How well do first-principles methods describe Ba2NH (R-3m)?

### Lattice constant a
| source | value | notes |
|---|---|---|
| expt. | 4.026 Å | 293 K, diffraction |
| PBEsol | 3.967 Å | calculated |

### Volume
| source | value | notes |
|---|---|---|
| expt. | 23.97 Å³/atom | 293 K, diffraction |
| LDA | 22.24 Å³/atom | calculated |
| PBE | 24.19 Å³/atom | calculated |
| PET-OMAD-S (machine-learned potential) | 23.18 Å³/atom | calculated |
| PET-OMat-S (machine-learned potential) | 24.73 Å³/atom | calculated |
| RPBE | 25.56 Å³/atom | calculated |
| r²SCANh | 23.99 Å³/atom | calculated |
| vdW-DF2 | 25.89 Å³/atom | calculated |
| r2SCAN | 24.01 Å³/atom | calculated |
| PBEsol | 23.22 Å³/atom | calculated |
| r²SCAN+rVV10 | 23.53 Å³/atom | calculated |
| HSE06 | 23.96 Å³/atom | calculated |

### Lattice constant c
| source | value | notes |
|---|---|---|
| expt. | 20.493 Å | 293 K, diffraction |
| PBEsol | 20.44 Å | calculated |